Simulation summary

We ran PW91 on KCuH2O2 (C2) (at 5 GPa) and found that its theoretical band gap is 2.3 eV.

We ran r2SCAN meta-GGA on cubic WGeO4 (F-43m) (at 1.5 GPa) and found that its theoretical band gap is 2.9 eV.

When trigonal titanium dioxide (TiO2) (P3221) (-1.2% biaxial strain in the (11-20) plane) is calculated with Buckingham (force field), the volume is 21 Å³/atom. Measurements on unstrained TiO2 (P42/mnm) find a volume of 10.40 Å³/atom (diffraction).

When SbB2As3 (P-6m2) (-1% biaxial strain in the (0001) plane) is calculated with PBE+D3(BJ) (remark: doubtful: the k-mesh, or the interpolation on it, may be too coarse), the mean distance to the nearest neighbour is 2.189 Å, the shortest distance from Sb to its first shell of neighbours is 2.632 Å and the longest distance from Sb to its first shell of neighbours is 2.632 Å.